1. Cu₄SiGeS₆ (P1, #1): evGW0@r2SCAN calculated band-gap energy 1.27 eV
2. C6H5NO2 (P-1), at 0.5 GPa: HSE06+D3 calculated band-gap energy 4.43 eV
3. alpha-CdP₂, 2 GPa: vdW-DF-cx calculated band-gap energy 1.44 eV; vs experiment: CdP2 (P43212) at ambient pressure: band gap = 2.02 eV (single crystal, 293 K)
4. Nb₂Sn₃S₆Se₄ (P3m1, #156): HSE calculated band-gap energy 0.00 eV